When a nanosheet of hexagonal NbSe2 (space group No. 194) (number of layers: 1) is calculated with PBE+D3(BJ), the mean density of states in a window of roughly ±0.2 eV centred on EF is 0.700 states/eV per atom.

When In2ScGaAl2N6 (space group Cm) is calculated with PBEsol, the average electron effective mass is 0.22 m₀.

We ran PBEsol on a (001) slab of CrO2 (ca. 7 Å thick, outermost oxygen exchanged for selenium) and found that its magnetic moment is 0.68 μB per atom.

When a nanosheet of β-InSe (space group No. 194) (2-layer stack) is calculated with r2SCAN, the calculated band-gap energy is 1.53 eV. In the lab, InSe (P63/mmc) shows a band gap of 1.34 eV (as the energy of the lowest free exciton, at 17 K, by optical absorption, on a single crystal).

When a nanosheet of monoclinic BiInSb2Te6 (space group No. 8) (number of layers: 1) is calculated with PBE+D3(BJ), the mean nearest-neighbour distance is 2.991 angstrom, the out-of-plane distance between the outermost atoms is 7.437 angstrom, the a-axis lattice constant is 4.278 angstrom and the b lattice parameter is 7.341 angstrom.

When the (001) surface of FeNi4 (space group Immm) (6.1 Å film) is calculated with MEAM (force field), the surface energy per unit area is 2.04 J m⁻².

When triclinic GaBAl6P8 (space group No. 1) is calculated with LDA, the mean atomic volume is 18.8 Å^3/atom.

We ran LDA on BaMnGe (space group P4/nmm) (remark: doubtful: this method may have relaxed the cell to another structure than the given one) and found that its mean atomic volume is 25.9 Å^3/atom. When it is measured, the volume is 26.73 Å³/atom (diffraction).

When a Zr_Hf center (site 1 of 2) in trigonal Hf2VN3 (space group No. 164) (x_Zr = 8.33%) is calculated with PBEsol, the mean density of states in a window of roughly ±0.4 eV centred on EF is 0.481 states/eV per atom.

When P substituting for Ge in Pb2CGe (space group P-4m2) (25% P) is calculated with PBE+D3(BJ), the mean density of states in a window of roughly ±0.4 eV centred on EF is 0.297 states/eV per atom.

When orthorhombic PtNiGeSi (010) (space group No. 26) (film 11.8 angstroms in thickness) is calculated with PBEsol, the mean nearest-neighbour distance is 2.338 angstrom, the extent of the slab's atomic coordinates along the surface normal is 10.27 angstrom and the min. internuclear distance is 2.302 angstrom.

When zinc-blende SiGe (space group F-43m) is calculated with PBE, the alloy formation energy referenced to the Fd-3m phases of germanium and silicon is 24.55 meV atom⁻¹.

We ran PBEsol on the (110) surface of Pd (space group Fm-3m) (6.9 Å film) and found that its surface energy per unit area is 1.96 J m⁻². When Pd (fcc, Fm-3m) is measured, the mean surface energy is 2.1 J/m².

When α-quartz SiO2 (space group No. 152) is calculated with LAK, the calculated band-gap energy is 6.32 eV. When it is measured, the band gap is 9.0 eV (quartz, approximate).

When rhombohedral PdPt3As8 (space group No. 148) is calculated with r2SCAN, the calculated band-gap energy is 0.00 eV.

When triclinic Ca4HfSn3O12 (space group No. 2) is calculated with LDA, the mass density is 6.096 g/cc, the mean nearest-neighbour distance is 2.100 angstrom, the a-axis lattice constant is 5.460 angstrom, the b lattice parameter is 5.651 angstrom, the lattice parameter c is 7.830 angstrom and the mean nearest-neighbour (NN) distance of tin for a coordination number of 6 is 2.056 angstrom.

We ran r²SCAN0 on a neutral Al_i center in alpha-AlF3 (space group No. 167) (32-atom simulation cell) and found that its calculated max. energy gap near EF is 5.134 eV, its calculated gap between the highest occupied and lowest unoccupied levels is 3.122 eV, its total magnetic moment per cell is 1 μB and its highest spin moment of any atom is 0.113 μB. Experiment gives undoped AlF3 (R-3c) a band gap of 11.0 eV (approximate value).

We ran PBE on a neutral O interstitial in LiFeTiO4 (space group C2) (28-atom cell) and found that its largest displacement magnitude among host-lattice atoms is 0.684 angstrom.

We ran PBEsol on a neutral V_F center in cubic Cs2MnF6 (space group No. 225) (36-atom simulation cell) and found that its total magnetic moment per cell is 13 μB and its highest spin moment of any atom is 3.488 μB.

When trigonal LuYO3 (11-20) (space group No. 156) (film 5.4 angstroms in thickness) is calculated with BLYP, the ionization energy is 3.82 eV.

We ran r2SCAN on a Te_Sb center (next to 3 Al and 1 In) in monoclinic InGaAl2Sb4 (space group No. 8) (x_Te = 12.5%) and found that its a-axis lattice constant is 14.68 angstrom, its b lattice parameter is 4.494 angstrom, its lattice parameter c is 7.708 angstrom, its avg. dopant–NN distance (4 neighbors) is 2.837 angstrom and its volumetric strain based on volume per atom is 1.985 %.

We ran LDA on rhombohedral ordered In0.5Al0.5Sb (space group No. 160) and found that its calculated gap between the highest occupied and lowest unoccupied levels is 0.078 eV.

We ran r²SCAN+D3(BJ)+SOC on tetragonal ThRu2Ge2 (100) (space group No. 139) (film 6.4 angstroms in thickness) and found that its work function φ is 4.16 eV.

When an In_Ge center (site 2 of 2) in trigonal Ge2SbAsTe5 (space group No. 156) (site fraction 1/8) is calculated with r2SCAN, the calculated gap between the highest occupied and lowest unoccupied levels is 0.000 eV.